DFT results

Calculations on RbKCuBr4 [I-4m2] with DFT (PBEsol) yield a volume of 36.5 Å³/atom.
Calculations on WP [P-6m2] (+1.5% biaxial strain in the (0001) plane) with PET-OMat-S (machine-learned potential) yield a volume of 14.9 Å³/atom. Experiment gives unstrained WP (Pnma) a volume of 14.39 Å³/atom (diffraction).
Calculations on Si5CGe4 [R3m] (+1% uniaxial strain along [0001]) with MACE-MPA-0 (machine-learned potential) yield a volume of 19.7 Å³/atom.
With DFT (PBE), we obtain for tetragonal NbP [I4_1md, No. 109] (under biaxial strain of +1% in the (001) plane) a volume of 16.1 Å³/atom.